DFT results

* 1T-Ta2CS2 (space group P-3m1), sheet, 3 layers: LDA DOS within ~0.2 eV of E_F 0.283 states/eV per atom
* Ag5Se (10-10) surface (space group P-62m, #189), 13.1 Å film: r2SCAN (remark: doubtful) DOS within ~0.2 eV of E_F 0.284 states/eV per atom
* Ti3V2C5, (010)-oriented film, about 8 Å thick, with Ta for the outermost Ti: LDA DOS within ~0.2 eV of E_F 0.405 states/eV per atom
* HfTiZnGa (space group I-4m2, #119): r²SCAN+SOC DOS within ~0.2 eV of E_F 0.733 states/eV per atom, mean magnitude of the group velocity on the Fermi surface 3.405 10⁵ m/s
* LaGaAl3 (100) surface (space group I4mm, #107), 6.4 Å film: WC DOS within ~0.2 eV of E_F 0.348 states/eV per atom
* Ti2GeN (11-20) surface (space group R-3m, #166), 4.5 Å film: HSE06 DOS within ~0.2 eV of E_F 0.394 states/eV per atom
* Y5Te, (110)-oriented film, about 13 Å thick: PBEsol DOS within ~0.2 eV of E_F 1.403 states/eV per atom
* Ti4C2GeSn (11-20) surface (space group P-6m2, #187), 4.7 Å film: vdW-DF DOS within ~0.2 eV of E_F 0.564 states/eV per atom
* MgScCuZn (space group F-43m), (110) surface, 9.0 Å film: r2SCAN (remark: doubtful) DOS within ~0.2 eV of E_F 0.501 states/eV per atom
* RuInO4, (001) film, about 8 Å thick (on the ordered crystal's own axes), with Se for the outermost O: HSE06 DOS within ~0.2 eV of E_F 0.213 states/eV per atom
* Ag3Ga2, (0001)-oriented film, about 11 Å thick, with Sn for the outermost Ga: r2SCAN (remark: doubtful: the cells may differ in a second way, such as a distortion that only some of them made, so their differences needn't come from the stated change) DOS within ~0.2 eV of E_F 0.327 states/eV per atom
* LiVF4 (space group Cmmm), (100) surface, 9.6 Å film: LDA DOS within ~0.2 eV of E_F 0.669 states/eV per atom, spin polarization near E_F 100 %, largest atomic spin magnetic moment 1.542 μB
* Sc5Bi4Se (space group I4/mmm), (110) surface, 11.7 Å film: PBEsol DOS within ~0.2 eV of E_F 0.298 states/eV per atom
* YAu2 (001) surface (space group I4/mmm, #139), 13.4 Å film: vdW-DF3-opt2 DOS within ~0.2 eV of E_F 0.638 states/eV per atom
* Mn3Sn (space group P63/mmc, #194): LDA DOS within ~0.2 eV of E_F 1.502 states/eV per atom, spin polarization near E_F 60.33 %, largest atomic spin magnetic moment 1.354 μB [observed: ordered moment = 3 μB (for Mn, by neutron diffraction)]
* HfZrN2 (010) surface (space group C2/m, #12), 7.9 Å film: r²SCAN+rVV10 DOS within ~0.2 eV of E_F 0.525 states/eV per atom